{"compound": "cubic BiNiLa", "space_group": "F-43m", "method": "AM05", "elastic constant C44 [GPa]": 28.77, "Poisson's ratio (Hill average)": 0.272, "longitudinal speed of sound in a polycrystal [km/s]": 3.828, "transverse speed of sound in a polycrystal [km/s]": 2.143, "elastic Debye temperature [K]": 245.3}
{"compound": "CrCoNi2", "space_group": "P4/mmm", "method": "MACE-MPA-0 (machine-learned potential)", "elastic constant C44 [GPa]": 165.7, "Poisson's ratio (Hill average)": 0.244, "longitudinal speed of sound in a polycrystal [km/s]": 6.764, "transverse speed of sound in a polycrystal [km/s]": 3.938, "elastic Debye temperature [K]": 581.3}
{"compound": "tetragonal Co2MgB2", "space_group": "I4/mmm", "method": "MACE-MPA-0 (machine-learned potential)", "elastic constant C44 [GPa]": 96.99, "Poisson's ratio (Hill average)": 0.248, "longitudinal speed of sound in a polycrystal [km/s]": 7.311, "transverse speed of sound in a polycrystal [km/s]": 4.232, "elastic Debye temperature [K]": 655.4}
{"compound": "rhombohedral ordered In0.6Ga0.4P0.4Sb0.6", "space_group": "R3m", "method": "MACE-MPA-0+D3(BJ) (machine-learned potential)", "elastic constant C44 [GPa]": 14.82, "Poisson's ratio (Hill average)": 0.343, "Vickers hardness (empirical estimate) [GPa]": 2.715, "longitudinal speed of sound in a polycrystal [km/s]": 3.776, "transverse speed of sound in a polycrystal [km/s]": 1.844, "elastic Debye temperature [K]": 201.6}
{"compound": "Ba2ZrTiN4", "space_group": "I-4", "method": "PET-OMAD-S (machine-learned potential)", "elastic constant C44 [GPa]": 29.27, "Poisson's ratio (Hill average)": 0.378, "longitudinal speed of sound in a polycrystal [km/s]": 4.554, "transverse speed of sound in a polycrystal [km/s]": 2.015, "elastic Debye temperature [K]": 258.9}
{"compound": "tetragonal Al2PtRu", "space_group": "P4/mmm", "method": "PET-MAD-S 1.6 (machine-learned potential)", "elastic constant C44 [GPa]": 122.4, "Poisson's ratio (Hill average)": 0.257, "longitudinal speed of sound in a polycrystal [km/s]": 5.687, "transverse speed of sound in a polycrystal [km/s]": 3.251, "elastic Debye temperature [K]": 449.5}
{"compound": "tetragonal ScAsSe", "space_group": "I4/mmm", "method": "GGA-PBEsol", "elastic constant C44 [GPa]": 41.88, "Poisson's ratio (Hill average)": 0.254, "longitudinal speed of sound in a polycrystal [km/s]": 5.322, "transverse speed of sound in a polycrystal [km/s]": 3.057, "elastic Debye temperature [K]": 378.7}
{"compound": "chalcopyrite GaLiSe2", "method": "SevenNet-0 (machine-learned potential)", "elastic constant C44 [GPa]": 21.53, "highest zone-centre vibration of the computed cell [cm⁻¹]": 280.4, "Poisson's ratio (Hill average)": 0.300, "longitudinal speed of sound in a polycrystal [km/s]": 3.579, "transverse speed of sound in a polycrystal [km/s]": 1.914, "elastic Debye temperature [K]": 219.9}
{"compound": "MgGeP2", "space_group": "I-42d", "method": "r²SCAN", "elastic constant C44 [GPa]": 51.33, "Poisson's ratio (Hill average)": 0.288, "longitudinal speed of sound in a polycrystal [km/s]": 6.326, "transverse speed of sound in a polycrystal [km/s]": 3.451, "elastic Debye temperature [K]": 409.0}
{"compound": "hexagonal ZrLiNO", "space_group": "P-6m2", "method": "PET-MAD-S 1.6 (machine-learned potential)", "elastic constant C44 [GPa]": 95.57, "Poisson's ratio (Hill average)": 0.314}
{"compound": "tetragonal SnMgN2", "space_group": "I41/amd", "method": "PET-OMat-S (machine-learned potential)", "elastic constant C44 [GPa]": 148.1, "Poisson's ratio (Hill average)": 0.195, "longitudinal speed of sound in a polycrystal [km/s]": 6.910, "transverse speed of sound in a polycrystal [km/s]": 4.253, "elastic Debye temperature [K]": 618.6}
{"compound": "rhombohedral ordered LiGeAs0.25P0.75", "space_group": "R3m", "method": "PET-OMat-S (machine-learned potential)", "elastic constant C44 [GPa]": 23.53, "highest zone-centre vibration of the computed cell [cm⁻¹]": 355.1, "Poisson's ratio (Hill average)": 0.179, "longitudinal speed of sound in a polycrystal [km/s]": 4.642, "transverse speed of sound in a polycrystal [km/s]": 2.902, "elastic Debye temperature [K]": 356.0}
{"compound": "rhombohedral AuAg3Ca2", "space_group": "R-3m", "method": "PET-OMat-S (machine-learned potential)", "elastic constant C44 [GPa]": 12.89, "Poisson's ratio (Hill average)": 0.369, "longitudinal speed of sound in a polycrystal [km/s]": 3.150, "transverse speed of sound in a polycrystal [km/s]": 1.435, "elastic Debye temperature [K]": 170.7}
{"compound": "cubic ZnCuAuZr", "space_group": "F-43m", "method": "HSE", "elastic constant C44 [GPa]": 54.17, "Poisson's ratio (Hill average)": 0.384, "longitudinal speed of sound in a polycrystal [km/s]": 4.123, "transverse speed of sound in a polycrystal [km/s]": 1.791, "elastic Debye temperature [K]": 236.6}
{"compound": "trigonal TaVCN", "space_group": "P31m", "method": "PET-OMat-S (machine-learned potential)", "elastic constant C44 [GPa]": 147.7, "Poisson's ratio (Hill average)": 0.273, "longitudinal speed of sound in a polycrystal [km/s]": 6.875, "transverse speed of sound in a polycrystal [km/s]": 3.841, "elastic Debye temperature [K]": 576.8}
{"compound": "tetragonal Al2Ga2In3Sb7", "space_group": "I-4m2", "method": "GGA-PBEsol", "elastic constant C44 [GPa]": 31.60, "Poisson's ratio (Hill average)": 0.278, "Vickers hardness (empirical estimate) [GPa]": 3.748, "longitudinal speed of sound in a polycrystal [km/s]": 3.908, "transverse speed of sound in a polycrystal [km/s]": 2.169, "elastic Debye temperature [K]": 228.3}
{"compound": "Cu2ZnGeSe4", "space_group": "I-4", "method": "SevenNet-l3i5 (machine-learned potential)", "elastic constant C44 [GPa]": 28.23, "highest zone-centre vibration of the computed cell [cm⁻¹]": 236.1, "Poisson's ratio (Hill average)": 0.342, "longitudinal speed of sound in a polycrystal [km/s]": 4.027, "transverse speed of sound in a polycrystal [km/s]": 1.974, "elastic Debye temperature [K]": 233.7, "experiment": "Cu2ZnGeSe4 (I-42m): Debye temperature 260 K (polycrystal, from elastic constants, from ultrasonic pulse-echo speeds of sound)"}
{"compound": "trigonal Mg5CaAs4", "space_group": "P-3m1", "method": "PET-OMAD-S (machine-learned potential)", "elastic constant C44 [GPa]": 31.40, "Poisson's ratio (Hill average)": 0.263, "longitudinal speed of sound in a polycrystal [km/s]": 5.105, "transverse speed of sound in a polycrystal [km/s]": 2.895, "elastic Debye temperature [K]": 342.4}
{"compound": "rhombohedral ordered Cd0.8Zn0.2Se0.2Te0.8", "space_group": "R3m", "method": "Stillinger-Weber (force field)", "elastic constant C44 [GPa]": 18.85, "Poisson's ratio (Hill average)": 0.300, "longitudinal speed of sound in a polycrystal [km/s]": 3.610, "transverse speed of sound in a polycrystal [km/s]": 1.929, "elastic Debye temperature [K]": 203.2}
{"compound": "rhombohedral IrTi3Zr2", "space_group": "R-3m", "method": "SevenNet-0 (machine-learned potential)", "elastic constant C44 [GPa]": 17.42, "Poisson's ratio (Hill average)": 0.444, "longitudinal speed of sound in a polycrystal [km/s]": 4.650, "transverse speed of sound in a polycrystal [km/s]": 1.472, "elastic Debye temperature [K]": 188.2}
{"compound": "Pb3GeSe4", "space_group": "R-3m", "method": "GGA-PBEsol", "elastic constant C44 [GPa]": 52.04, "Poisson's ratio (Hill average)": 0.256, "longitudinal speed of sound in a polycrystal [km/s]": 3.549, "transverse speed of sound in a polycrystal [km/s]": 2.033, "elastic Debye temperature [K]": 225.3}
{"compound": "cubic Cu3Pt", "space_group": "Pm-3m", "method": "r²SCAN", "elastic constant C44 [GPa]": 92.04, "Poisson's ratio (Hill average)": 0.352, "longitudinal speed of sound in a polycrystal [km/s]": 4.639, "transverse speed of sound in a polycrystal [km/s]": 2.218, "elastic Debye temperature [K]": 319.7}
{"compound": "tetragonal Ti4CN2", "space_group": "I-4m2", "method": "PET-MAD-S 1.6 (machine-learned potential)", "elastic constant C44 [GPa]": 137.2, "Poisson's ratio (Hill average)": 0.217, "longitudinal speed of sound in a polycrystal [km/s]": 8.880, "transverse speed of sound in a polycrystal [km/s]": 5.339, "elastic Debye temperature [K]": 790.9}
{"compound": "rhombohedral Ga6InP7", "space_group": "R3m", "method": "PET-OMAD-S (machine-learned potential)", "elastic constant C44 [GPa]": 35.82, "Poisson's ratio (Hill average)": 0.268, "Vickers hardness (empirical estimate) [GPa]": 6.287, "longitudinal speed of sound in a polycrystal [km/s]": 5.546, "transverse speed of sound in a polycrystal [km/s]": 3.123, "elastic Debye temperature [K]": 375.9}